{"formula": "NNbO2Sr", "sg": "Ima2, orthorhombic", "case": "S_{N}, 1 in 6", "xc": "DFT (PBEsol)", "calculated largest energy gap near the Fermi level [eV]": 1.038, "calculated energy gap between occupied and unoccupied states [eV]": 0.000, "observed": "undoped NNbO2Sr (alloy, I4/mcm): band gap 1.9 eV (optical absorption edge)"}
{"formula": "Hf2S7SeZr2", "sg": "P3m1, trigonal", "case": "Hf_{i}^0, 48-atom cell", "xc": "HSE06+D3(BJ)", "calculated largest energy gap near the Fermi level [eV]": 0.546, "calculated energy gap between occupied and unoccupied states [eV]": 0.000}
{"formula": "FrScSe2", "sg": "P63/mmc", "xc": "B1WC", "calculated largest energy gap near the Fermi level [eV]": 2.284, "calculated energy gap between occupied and unoccupied states [eV]": 2.284}
{"formula": "Cd3Hg4MgTe8", "sg": "Pm, monoclinic", "xc": "hybrid DFT (HSE06)", "calculated largest energy gap near the Fermi level [eV]": 0.837, "calculated energy gap between occupied and unoccupied states [eV]": 0.837}
{"formula": "AlGaIn5P7", "sg": "R3m, rhombohedral", "case": "V_{P}^0 (site 7 of 7), 42-atom cell", "xc": "DFT (r2SCAN)", "remark": "doubtful: the moment doesn't fit the electron count, so bands are partly filled on this k-mesh", "calculated largest energy gap near the Fermi level [eV]": 0.460, "calculated energy gap between occupied and unoccupied states [eV]": 0.000}
{"formula": "Br4InK2Na", "sg": "P2/m, monoclinic", "case": "Ni_{In}, 1 in 4", "xc": "hybrid DFT (HSE06)", "calculated largest energy gap near the Fermi level [eV]": 2.620, "calculated energy gap between occupied and unoccupied states [eV]": 2.620, "total spin moment per cell [Bohr magnetons]": 1, "maximum atom-resolved spin moment [Bohr magnetons]": 0.968}
{"formula": "GaS", "sg": "R-3m", "case": "Pd substituting for S, 1 in 14", "xc": "mTASK", "calculated largest energy gap near the Fermi level [eV]": 2.212, "calculated energy gap between occupied and unoccupied states [eV]": 2.212, "observed": "GaS (3-layer polytype, R-3m): band gap 2.55 eV (film, room-temperature photoluminescence)"}
{"formula": "O3SnSr", "sg": "Imma, orthorhombic", "case": "Ba_{Sr}, 1 in 6", "xc": "MS1", "calculated largest energy gap near the Fermi level [eV]": 2.199, "calculated energy gap between occupied and unoccupied states [eV]": 2.199, "observed": "undoped O3SnSr (Pnma): band gap 4.0 eV (approximate value)"}
{"formula": "Cl6InNa3", "sg": "R-3, rhombohedral", "xc": "hybrid DFT (HSE06)", "calculated largest energy gap near the Fermi level [eV]": 5.130, "calculated energy gap between occupied and unoccupied states [eV]": 5.130}
{"formula": "GeO6Pd2", "case": "F_{O} (next to 2 Ge and 1 Pd) in a sheet, 1 in 30", "xc": "hybrid DFT (HSE06)", "calculated largest energy gap near the Fermi level [eV]": 2.382, "calculated energy gap between occupied and unoccupied states [eV]": 2.382, "total spin moment per cell [Bohr magnetons]": 1, "maximum atom-resolved spin moment [Bohr magnetons]": 0.564}
{"formula": "Mg5O8Zn3", "sg": "R-3m, rhombohedral", "case": "Cd_{Zn} (site 1 of 2), 16.7% Cd", "xc": "DFT (r2SCAN)", "calculated largest energy gap near the Fermi level [eV]": 1.907, "calculated energy gap between occupied and unoccupied states [eV]": 1.907}
{"formula": "HgO", "sg": "C2/c, monoclinic", "case": "Au_{Hg}, 1 in 18", "xc": "HSE06+D3(BJ)", "calculated largest energy gap near the Fermi level [eV]": 1.861, "calculated energy gap between occupied and unoccupied states [eV]": 0.000, "observed": "undoped HgO (Pnma): band gap 2.21 eV (300 K)"}
{"formula": "NSbSr2Zn", "sg": "P21/m, monoclinic", "case": "Sr_{Zn}^0, 30-atom cell", "xc": "hybrid DFT (HSE06)", "calculated largest energy gap near the Fermi level [eV]": 0.948, "calculated energy gap between occupied and unoccupied states [eV]": 0.948}
{"formula": "AsGa3P2", "sg": "P3m1, trigonal", "xc": "DD-RSH-CAM", "calculated largest energy gap near the Fermi level [eV]": 1.843, "calculated energy gap between occupied and unoccupied states [eV]": 1.843}
{"formula": "BaI6Pb2", "sg": "R-3m, rhombohedral", "xc": "HSEsol", "calculated largest energy gap near the Fermi level [eV]": 2.865, "calculated energy gap between occupied and unoccupied states [eV]": 2.865}
{"formula": "Al3Ga2In3P8", "sg": "Pm, monoclinic", "xc": "DD-r2SCANH", "calculated largest energy gap near the Fermi level [eV]": 2.173, "calculated energy gap between occupied and unoccupied states [eV]": 2.173}